When tetragonal K2TeCl4Br2 [I4/mmm, tetragonal] is calculated with OFR2, the computed direct gap Eg,dir is 2.460 eV.
When orthorhombic Y3GaO6 [Cmc21, orthorhombic] (under an applied pressure of 5 GPa) is calculated with DD-RSH-CAM, the computed direct gap Eg,dir is 6.975 eV and the median energy of optical transitions is 12.57 eV. Measurements on Y3GaO6 (Cmc21) at ambient pressure find a band gap of 5.49 eV (powder, UV-visible absorption).
When tetragonal ordered Al2Sn0.5Ge0.5Te [I-4, tetragonal] (+2.4% [110] uniaxial strain) is calculated with ωB97X, the computed direct gap Eg,dir is 5.311 eV.
When tetragonal barium zirconium oxide (BaZrO3) [I4/mcm, tetragonal] ([100], [001] shear strain component = +6.75%) is calculated with evGW@r²SCAN, the computed direct gap Eg,dir is 5.213 eV and the median energy of optical transitions is 10.59 eV. Experimentally, unstrained BaZrO3 (cubic perovskite, Pm-3m) has a smallest direct gap of 4.86 eV (UV-visible transmittance).
We ran r²SCAN on Ta4Fe2NiPtSn4 [I-4] and found that its computed direct gap Eg,dir is 1.217 eV.
When Mg6SnO8 [Fm-3m] (+1.5% biaxial strain in the (001) plane, other dimensions held) is calculated with r²SCAN, the computed direct gap Eg,dir is 4.441 eV.
When Ga2Te3 [I41md] is calculated with r²SCANh, the computed direct gap Eg,dir is 1.851 eV.
When rhombohedral Ga4BP5 [R3m, rhombohedral] is calculated with HSE06, the computed direct gap Eg,dir is 1.416 eV and the hole effective mass mh* harmonically averaged over directions is 0.237 mₑ.
We ran HSE06 on tetragonal caesium tin bromide ((001) in-plane biaxial strain of +3%) and found that its computed direct gap Eg,dir is 1.223 eV, its strain energy Es is 8.195 meV atom⁻¹ and its average in-plane stress (tensile positive) is 1.040 GPa.
When Pb2TiSnO6 [P4/mmm] is calculated with vdW-DF-C09, the computed direct gap Eg,dir is 1.877 eV.
When stillwellite-type lead borophosphate (under an applied pressure of 3 GPa) is calculated with MS-B86bl, the computed direct gap Eg,dir is 4.990 eV.
When rhombohedral ordered Hf0.75Ti0.25O2 [R-3m, rhombohedral] (under an applied pressure of 12 GPa) is calculated with TM, the computed direct gap Eg,dir is 2.276 eV.
We ran r²SCAN+D3(BJ) on triclinic C10H7Bi3 [P-1, triclinic] (fixed C10H7Sb3 cell) and found that its computed direct gap Eg,dir is 0.635 eV.
When monoclinic ordered Hf0.6Ti0.4SSe [Cm, monoclinic] is calculated with HISS, the computed direct gap Eg,dir is 1.030 eV.
We ran GW (G₀W₀@r²SCAN) on orthorhombic aluminum orthoniobate (AlNbO4) [P21212, orthorhombic] ((100) in-plane biaxial strain of +1%) and found that its computed direct gap Eg,dir is 4.168 eV.
We ran GW (G₀W₀@PBE) on tetragonal ordered Hf0.5Zr0.5O2 [P-4m2, tetragonal] ((001) in-plane biaxial strain of +1.2%) and found that its computed direct gap Eg,dir is 5.706 eV.